Simulation summary

Task: estimate the PBEsol result for La4Fe3O10 in I4/mmm.
Answer: density 7.253 g/cm³, mean distance to the nearest neighbour 2.079 Å, lattice constant a 3.790 Å, lattice constant c 28.15 Å and mean distance from the Fe site to its 6 nearest neighbours 1.944 Å

Task: estimate the rev-vdW-DF2 result for MoPt2Se6 in P-3m1.
Answer: density 8.416 g/cm³, mean distance to the nearest neighbour 2.542 Å, lattice constant a 3.656 Å, lattice constant c 16.36 Å and mean distance from the Mo site to its 6 nearest neighbours 2.604 Å

Q: What does PBE+D3(BJ) give for ordered Hf0.6Ti0.4Te2 in P-3m1?
A: The density is 7.833 g/cm³, the mean distance to the nearest neighbour is 2.821 Å, the lattice constant a is 3.802 Å, the lattice constant c is 32.29 Å and the mean distance from the Ti site to its 6 nearest neighbours is 2.765 Å.

As measured, GeF2 (P212121) has a density of 3.64 g/cm³ (orthorhombic, 298 K) and a = 4.682, b = 5.158, c = 8.312 Å (diffraction, on the paper's own axes).
Task: estimate the rev-vdW-DF2 result for GeF2 (germanium difluoride) in P2_12_12_1.
Answer: density 3.890 g/cm³, mean distance to the nearest neighbour 1.908 Å, lattice constant a 4.581 Å, lattice constant b 5.184 Å, lattice constant c 7.953 Å and shortest distance from Ge to another atom 1.902 Å

Task: estimate the PBEsol result for Co3Ir2Si10 in C2/m.
Answer: density 6.884 g/cm³, mean distance to the nearest neighbour 2.299 Å, lattice constant a 6.614 Å, lattice constant b 3.822 Å, lattice constant c 16.22 Å and β of the conventional cell 97.69 °

Q: What does r2SCAN give for La2TiN2S2 in P-6m2?
A: The density is 5.199 g/cm³, the mean distance to the nearest neighbour is 2.424 Å, the lattice constant a is 3.608 Å, the lattice constant c is 11.84 Å and the mean distance from the Ti site to its 3 nearest neighbours is 2.083 Å.

Q: What does PBEsol give for HfSc3 in P-6m2?
A: The density is 5.666 g/cm³, the mean distance to the nearest neighbour is 3.121 Å, the lattice constant a is 3.235 Å, the lattice constant c is 10.13 Å and the mean distance from the Sc site to its 12 nearest neighbours is 3.200 Å.

Experimentally, SnOS (phase not stated) has a density of 5.31 g/cm³ (experimental, not X-ray).
Task: estimate the PBE result for SnOS in P4/nmm.
Answer: density 5.478 g/cm³, mean distance to the nearest neighbour 2.412 Å, lattice constant a 3.572 Å and mean distance from the Sn site to its 4 nearest neighbours 2.190 Å

Task: estimate the PBE result for Sn2FeTaO6 in P4/mmm (remark: not the ground state).
Answer: density 7.373 g/cm³, mean distance to the nearest neighbour 2.118 Å, lattice constant a 3.971 Å, lattice constant c 8.145 Å and mean distance from the Sn site to its 12 nearest neighbours 2.844 Å

Q: What does LDA give for Sc4PtZn in C2/m?
A: The density is 6.349 g/cm³, the mean distance to the nearest neighbour is 2.772 Å, the lattice constant a is 11.61 Å, the lattice constant b is 3.231 Å, the lattice constant c is 6.389 Å and the β of the conventional cell is 106.1 °.

Q: What does r2SCAN+D3(BJ) give for ZnSnO2 in P4/nmm?
A: The density is 6.178 g/cm³, the mean distance to the nearest neighbour is 2.057 Å, the lattice constant a is 3.848 Å, the lattice constant c is 7.844 Å and the mean distance from the Zn site to its 4 nearest neighbours is 1.999 Å.

Task: estimate the PBE result for ordered Cd0.25Hg0.75S0.75Se0.25 in Amm2.
Answer: density 6.694 g/cm³, mean distance to the nearest neighbour 2.595 Å, lattice constant a 4.275 Å, lattice constant b 8.542 Å, lattice constant c 12.08 Å and mean distance from the Hg site to its 4 nearest neighbours 2.619 Å

Q: What does PBE+D3(BJ) give for PbHgI4 in P3m1?
A: The density is 6.531 g/cm³, the mean distance to the nearest neighbour is 3.140 Å, the lattice constant a is 4.404 Å, the lattice constant c is 13.86 Å and the mean distance from the Hg site to its 6 nearest neighbours is 3.061 Å.

Task: estimate the PBE result for RhH3 in R-3c.
Answer: density 6.437 g/cm³, mean distance to the nearest neighbour 1.703 Å, lattice constant a 4.194 Å, lattice constant c 10.77 Å and mean distance from the Rh site to its 6 nearest neighbours 1.703 Å

Q: What does r2SCAN give for TiPtP2Cl2 in P2/m?
A: The density is 5.239 g/cm³, the mean distance to the nearest neighbour is 2.303 Å, the lattice constant a is 5.738 Å, the lattice constant b is 3.772 Å, the lattice constant c is 6.183 Å and the β of the conventional cell is 117.1 °.

As measured, unstrained MgAl2O4 (spinel, Fd-3m) has a density of 3.55 g/cm³ (specific gravity of mineral).
Q: What does PBEsol give for magnesium aluminate spinel (biaxial ε∥ = -1.5%, (001) plane)?
A: The density is 3.597 g/cm³, the mean distance to the nearest neighbour is 1.911 Å, the shortest distance from Al to its first shell of neighbours is 1.907 Å, the longest distance from Al to its first shell of neighbours is 1.934 Å and the strain normal to the (001) plane is 1.702 %.